TaAlB in Cmcm by MACE-MPA-0 (machine-learned potential) → volume 12.6 A^3/atom
ordered Cd₀.₇₅Hg₀.₂₅TlCl in I-42m, biaxial ε∥ = +1.2%, (001) plane by DFT-PBEsol → volume 28.2 A^3/atom
Hg₃NBr₃ in Pm by SOGGA → volume 26.2 A^3/atom
SrPdSi₃ in I4mm by PET-OMAD-S (machine-learned potential) → volume 18.2 A^3/atom
Zr₃TiO in Pm-3m by SCAN+rVV10 → volume 17.8 A^3/atom
CsRbLi₄Cl₆ in C2/m by SCAN → volume 23.5 A^3/atom
Sc₄Ir₂Pt in R-3m by DFT-PBEsol → volume 18.4 A^3/atom
B₂AsSb in R3m by MACE-MPA-0 (machine-learned potential) → volume 16.2 A^3/atom
BaLa2Se3 in P-3m1 by MS0 → volume 30.7 A^3/atom
Al₄N₃P in P-43m, biaxial ε∥ = +2.25%, (001) plane by DFT-PBEsol → volume 12.9 A^3/atom
Hg₃Zn₃Se₃STe₂ in Cm by DFT-r2SCAN → volume 27.3 A^3/atom
Li2ThGeSe3S in Pm by PET-MAD-S 1.6 (machine-learned potential) → volume 22.8 A^3/atom
MnZn₂CoSe₄ in P-42m, uniaxial strain ∥ [001]: +0.75% by DFT-r2SCAN → volume 23.3 A^3/atom
La₃In₂Si in P-3m1 by DFT-HSE06 → volume 28.8 A^3/atom
Rh2Pt in Immm by MS1 → volume 14.0 A^3/atom
Ge6S2Te3Se in Cm by PET-MAD-S 1.6 (machine-learned potential) → volume 25.3 A^3/atom
ordered Sr₀.₅Ca₀.₅NbNO₂ in I4mm by DFT-PBEsol → volume 13.6 A^3/atom
Al2PSb in R3m, at 1 GPa by DFT-PBEsol → volume 24.3 A^3/atom
Cd4Hg2S3TeSe2 in Cm by DFT-PBEsol → volume 27.5 A^3/atom
NaH₂N in P-42₁m by rVV10 → volume 9.8 A^3/atom [measured: NaH2N (Fddd): volume = 11.79 Å³/atom (diffraction)]
TaRu5Si4 in P4/mmm by GAM → volume 12.8 A^3/atom
YCuTeS in Cm by BLYP → volume 26.2 A^3/atom
MoRu in Pmmn by PET-MAD-S 1.6 (machine-learned potential) → volume 14.6 A^3/atom
Si₅C in Cm by DFT-HSE06 → volume 16.7 A^3/atom
ScPtPdIn in F-43m by optB88-vdW → volume 17.9 A^3/atom
CuAsS in P-3m1, biaxial ε∥ = -0.8%, (10-10) plane by r2SCAN+SOC → volume 19.1 A^3/atom [measured: unstrained CuAsS (Pnma): volume = 19.37 Å³/atom (diffraction)]
TaCr2 in Fd-3m by OFR2 → volume 13.4 A^3/atom [measured: TaCr2 (P63/mmc): volume = 14.11 Å³/atom (diffraction)]
GaAlAs2 in R3m by optB88-vdW → volume 23.5 A^3/atom
AsF4 in P1, at 1.5 GPa by MACE-MPA-0+D3(BJ) (machine-learned potential) → volume 14.3 A^3/atom
laitakarite (Bi₄Se₃) in R-3m by SevenNet-0+D3(BJ) (machine-learned potential) → volume 30.1 A^3/atom [measured: volume = 30.08 Å³/atom (diffraction)]
TiPSe in Immm by optPBE-vdW → volume 17.1 A^3/atom
ordered ReS₁.₂Se₀.₈ in Cm by r2SCAN+D3(BJ) → volume 18.9 A^3/atom